DFT results

Task: estimate the hybrid DFT (HSE06) result for Li2Gd4Bi8O19 (C2).
Answer: calculated electronic band gap 3.09 eV

Q: What does DFT (r2SCAN) give for Li9Mg8Ni2 (Cmmm)?
A: The calculated electronic band gap is 0.00 eV.

Task: estimate the DFT (r2SCAN) result for BeMoN2 (P63mc).
Answer: calculated electronic band gap 1.19 eV

As measured, Zn2SiO4 (R-3) has a band gap of 5.4 eV (willemite).
Task: estimate the r²SCANh result for alpha-Zn2SiO4.
Answer: calculated electronic band gap 4.48 eV

Task: estimate the hybrid DFT (HSE06) result for CrSi11O25 (P2).
Answer: calculated electronic band gap 2.54 eV

Task: estimate the hybrid DFT (HSE06) result for the rubidium beryllium selenide Rb2BeSe2 (Ibam).
Answer: calculated electronic band gap 3.48 eV

Q: What does hybrid DFT (HSE06) give for Sn2GeO6 (Pbcn)?
A: The calculated electronic band gap is 3.48 eV.

Q: What does r²SCANh give for Y8AgIn7O24 (P-1)?
A: The calculated electronic band gap is 1.58 eV.

Task: estimate the hybrid DFT (HSE06) result for RbAuTi2Nb2O10 (P21/m).
Answer: calculated electronic band gap 3.04 eV

Q: What does r²SCAN+rVV10 give for the rubidium scandium oxide Rb7Sc6O12 (P-62m) (without spin polarization)?
A: The calculated electronic band gap is 0.00 eV.

Task: estimate the DFT (r2SCAN) result for the tungsten osmium carbide W5Os4C4 (P63/mmc) (without spin polarization).
Answer: calculated electronic band gap 0.00 eV

Q: What does GW (G0W0 from r²SCAN) give for ZnInO(BO3) (Pnma) (start: r²SCAN)?
A: The calculated electronic band gap is 4.49 eV.

Q: What does hybrid DFT (HSE06) give for the indium gallium aluminum telluride InGa2AlTe4 (P3m1)?
A: The calculated electronic band gap is 1.10 eV.

Q: What does hybrid DFT (HSE06) give for TiTeO5 (P21/c)?
A: The calculated electronic band gap is 3.61 eV.

Q: What does DFT (r2SCAN) give for the vanadium nickel silicide VNiSi (Pnma)?
A: The calculated electronic band gap is 0.00 eV.

Q: What does hybrid DFT (HSE06) give for La6SnTe7 (P-1)?
A: The calculated electronic band gap is 0.63 eV.

Q: What does hybrid DFT (HSE06) give for Ge9Se16F4 (P1)?
A: The calculated electronic band gap is 2.49 eV.

Task: estimate the DFT (r2SCAN) result for Ba5Ta24O63(BO3) (P1).
Answer: calculated electronic band gap 0.00 eV

Experimentally, GeSe0.5S0.5 (alloy, Pnma) has a band gap of 1.28 eV (optical absorption).
Task: estimate the hybrid DFT (HSE06) result for ordered GeSe0.5S0.5 (R3m).
Answer: calculated electronic band gap 0.47 eV

Task: estimate the DFT (r2SCAN) result for the indium tungsten oxide In2WO4 (I4/mmm).
Answer: calculated electronic band gap 0.00 eV

Q: What does hybrid DFT (HSE06) give for HfTe3O8 (Ia-3)?
A: The calculated electronic band gap is 5.31 eV.

Task: estimate the hybrid DFT (HSE06) result for B4O3N2 (Cmcm).
Answer: calculated electronic band gap 6.39 eV

Q: What does DFT (r2SCAN) give for Cu6GeSi2S9 (Imm2)?
A: The calculated electronic band gap is 0.09 eV.

Task: estimate the r²SCAN+rVV10 result for the zinc indium tin nitride ZnInSnN3 (Cc).
Answer: calculated electronic band gap 0.27 eV